Task: estimate the DFT (r2SCAN) result for YMg6Zn6 (Immm).
Answer: calculated electronic band gap 0.0 eV

Task: estimate the hybrid DFT (HSE06) result for PbZnVO4(OH) (Pnma).
Answer: calculated electronic band gap 4.1 eV

Q: What does hybrid DFT (HSE06) give for CrSiSe2F (P4/mmm, no. 123)?
A: The calculated electronic band gap is 0.0 eV.

Q: What does r2SCAN+rVV10 give for Na2CrSbTe4 (P2/m)?
A: The calculated electronic band gap is 0.1 eV.

Task: estimate the DFT (r2SCAN) result for CsH3F4 (R-3c, no. 167).
Answer: calculated electronic band gap 8.2 eV

Q: What does DFT (r2SCAN) give for ReAl6 (Cmcm, no. 63)?
A: The calculated electronic band gap is 0.0 eV.
Experimentally, it has a band gap of 0 eV (a metal, no gap).

Task: estimate the hybrid DFT (HSE06) result for Er2S3 (Pnma, no. 62) (remark: 4f levels left out).
Answer: calculated electronic band gap 1.4 eV
In the lab, Er2S3 (monoclinic, P21/m) shows a band gap of 2.58 eV (single crystal).

Task: estimate the DFT (r2SCAN) result for Mg6NiBi2 (P-62m).
Answer: calculated electronic band gap 0.0 eV

Q: What does DFT (r2SCAN) give for Ba4Bi3SbO12 (C2/m, no. 12)?
A: The calculated electronic band gap is 1.0 eV.

Q: What does hybrid DFT (HSE06) give for BaZn2F7 (Cmmm, no. 65)?
A: The calculated electronic band gap is 0.0 eV.

Q: What does hybrid DFT (HSE06) give for AgIrCl6 (C2, no. 5)?
A: The calculated electronic band gap is 0.9 eV.

Q: What does hybrid DFT (HSE06) give for Sr2Ni3PdSb4 (P-4m2)?
A: The calculated electronic band gap is 0.0 eV.

Task: estimate the hybrid DFT (HSE06) result for NaBiF4 (P4/mmm, no. 123).
Answer: calculated electronic band gap 5.1 eV

Q: What does hybrid DFT (HSE06) give for C15H16ClCuN3O2 (P-1, no. 2)?
A: The calculated electronic band gap is 3.0 eV.

Q: What does hybrid DFT (HSE06) give for YbV4O8 (P21/c)?
A: The calculated electronic band gap is 1.4 eV.

Task: estimate the DFT (r2SCAN) result for Li2Pb(OH)6 (P21/c).
Answer: calculated electronic band gap 3.1 eV

Q: What does DFT (r2SCAN) give for Ba4PbO5 (I4, no. 79)?
A: The calculated electronic band gap is 2.7 eV.

Task: estimate the hybrid DFT (HSE06) result for RbBaUS4 (I4mm).
Answer: calculated electronic band gap 2.1 eV

Task: estimate the hybrid DFT (HSE06) result for Yb2O2(CN2) (P-3m1).
Answer: calculated electronic band gap 4.0 eV

Task: estimate the hybrid DFT (HSE06) result for Zr8O3N2 (C2/m, no. 12).
Answer: calculated electronic band gap 0.0 eV

Task: estimate the hybrid DFT (HSE06) result for C14H24Cu2O22 (P-1).
Answer: calculated electronic band gap 4.4 eV

Task: estimate the hybrid DFT (HSE06) result for LiLaO2 (P21/c, no. 14).
Answer: calculated electronic band gap 5.2 eV

Task: estimate the hybrid DFT (HSE06) result for CoGaIO6 (P-31c, no. 163).
Answer: calculated electronic band gap 3.0 eV

Q: What does hybrid DFT (HSE06) give for V5O12 (P1, no. 1)?
A: The calculated electronic band gap is 2.2 eV.